Simulation summary

crystal; symmetry; method; computed energy band gap [eV]; expt.
MgWO4; P63mc; HSE06; 6.65; MgWO4 (P2/c): band gap = 4.95 eV (77 K, excitation threshold of thermally stimulated luminescence)